Computed values

CsCu2I3 (Cmcm), Se substitutional on I (Se_I) (5-fold site), 1 in 12
functional: PBE
cell spin magnetic moment: 1 μ_B
max. atomic spin moment ms: 0.167 μ_B

LaRhGe3 (100) (I4mm), 8.8 Å film
functional: PET-OMat-S (machine-learned potential)
surface energy σ: 0.89 J/m²

Ga2Te5 (I4/m)
functional: vdW-DF-C09
computed E_gap: 0.70 eV
experiment: Ga2Te5 (I4/m): smallest direct gap 1.36 eV (film, optical absorption corrected for scattering)

δ′-NbN (10-10) (P6_3/mmc), 12.9 Å film
functional: LDA
vacuum work function: 3.28 eV
experiment: NbN (phase not stated): work function 3.92 eV

ZnCdIn4S8 (F-43m)
functional: PBEsol+D3
enthalpy of formation: -0.75 eV/atom

LiAg, (110) thin film, about 11 Å thick, with Zn for the outermost Li
functional: PBEsol
mean distance to the closest neighbouring atom: 2.669 Å
z_max − z_min of the atomic positions: 8.742 Å
distance from a substituted site to the nearest host atom in the film: 2.677 Å

SnSSe (C2), Al substitutional on Sn (Al_Sn) (next to 2 S and 4 Se), 1 in 8
functional: PBE
remark: doubtful
cell spin magnetic moment: 0.000 μ_B
max. atomic spin moment ms: 0.000 μ_B

TaTi3Si4 (Pmmm), neutral missing Si atom (V_Si) (site 1 of 2), 32-atom cell, from the pure elements
functional: PBEsol
defect formation enthalpy ΔHf: 2.29 eV

YSc3B8 (P6/mmm)
functional: LAK
density of states N(E) averaged over approximately EF ± 0.4 eV: 0.264 states/eV per atom

KNa3Cu4Mo4N8 (I-4m2)
functional: PET-OMAD-S (machine-learned potential)
cell volume per atom: 15.0 Å³ per atom

HfMoP (10-10) (P-62m), 12.0 Å film
functional: PBE
mean distance to the closest neighbouring atom: 2.559 Å
film thickness t from the outermost nuclear positions: 10.46 Å
shortest nearest-neighbor distance: 2.421 Å

SnSiS2Se2 (C2), neutral missing S atom (V_S), under +3% of biaxial strain in the (001) plane ({110} on the underlying tetragonal axes), 30-atom cell, from the pure elements
functional: PBE
defect formation enthalpy ΔHf: 1.58 eV

SnSi5 (11-20) (P3m1), 7.9 Å film, hydrogen-capped
functional: LDA
remark: doubtful: it includes the strain energy of another functional's geometry
surface energy γ relative to the bulk crystal and gas-phase H2: 0.053 J/m²

alpha-cristobalite GeO2 (001), 5.4 Å film
functional: PBEsol+D3(BJ)
remark: doubtful: it includes the strain energy of another functional's geometry
surface energy σ: 1.70 J/m²

L10 PtZn
functional: PBE
a-axis length: 2.875 Å
cell length c: 3.538 Å
mass density: 14.79 g/cc
mean distance to the closest neighbouring atom: 2.695 Å
shortest nearest-neighbor distance: 2.695 Å
experiment: a = 2.864, c = 3.51 Å (diffraction)

NbWMo2S8 (P1), neutral H interstitial (H_i), 24-atom cell, from the pure elements
functional: PET-OMAD-S (machine-learned potential)
remark: doubtful: it includes the strain energy of another functional's geometry
defect formation enthalpy ΔHf: -0.02 eV

wurtzite ZnS (10-10), 6.6 Å film
functional: PET-OMat-S (machine-learned potential)
surface energy σ: 0.36 J/m²

zinc blende BP (110) (F-43m), 6.4 Å film
functional: HSE06
VBM depth below vacuum: 6.26 eV

zinc blende InP (110) (F-43m), 12.6 Å film
functional: optB86b-vdW
remark: doubtful: it includes the strain energy of another functional's geometry
surface energy σ: 0.76 J/m²
experiment: surface energy 0.86 J/m² (single crystal, (110) face, indentation bend fracture)

Al3Sb2As (P3m1)
functional: MACE-MPA-0 (machine-learned potential)
cell volume per atom: 27.6 Å³ per atom

D022 NbGa3 (100), 9.4 Å film
functional: PBE
remark: doubtful: it includes the strain energy of another functional's geometry
surface energy σ: 1.46 J/m²

TiCoSi (001) (Pnma), 13.8 Å film
functional: LDA
remark: doubtful: it includes the strain energy of another functional's geometry
surface energy σ: 3.09 J/m²

HfZrN2 (P-6m2)
functional: PBEsol
density of states N(E) averaged over approximately EF ± 0.2 eV: 0.257 states/eV per atom
Fermi velocity averaged over the Fermi surface: 6.350 10⁵ m/s

Ba2CaMoO6 (110) (Fm-3m), 12.0 Å film
functional: PBE
mean distance to the closest neighbouring atom: 2.131 Å
film thickness t from the outermost nuclear positions: 11.34 Å
shortest nearest-neighbor distance: 1.793 Å

Ga2NP (P3m1)
functional: PET-OMAD-S (machine-learned potential)
enthalpy of formation: -0.25 eV/atom

cubic perovskite SrSiO3, neutral O interstitial (O_i), 40-atom cell
functional: HSE06@PBE
computed maximum gap around the Fermi energy: 5.257 eV
computed occupied-unoccupied gap: 5.257 eV

C15 HfW2, neutral missing W atom (V_W), 24-atom cell
functional: PBE
density of states N(E) averaged over approximately EF ± 0.4 eV: 0.702 states/eV per atom

marcasite-type FeSe2 (Pnnm), (010) surface, 11.6 Å film
functional: r2SCAN+rVV10
remark: doubtful: it includes the strain energy of another functional's geometry
surface energy σ: 1.35 J/m²

NaKCl2 (P4/mmm), neutral Cl vacancy (next to 4 K and 2 Na), 32-atom cell
functional: r²SCAN
mean outward NN displacement Δr around the defect: 0.001 Å
greatest distance moved by any host atom: 0.160 Å

Ga2TeSe (R3m), 2D sheet, 1 layer
functional: r2SCAN+D4
remark: doubtful
E_vac − E_CBM: 3.61 eV

scheelite SrWO4 (I41/a), (001) surface, 5.9 Å film
functional: WC
remark: doubtful: it includes the strain energy of another functional's geometry
surface energy σ: 0.51 J/m²

WC-type MoP (11-20), 9.6 Å film
functional: LDA
surface energy σ: 2.87 J/m²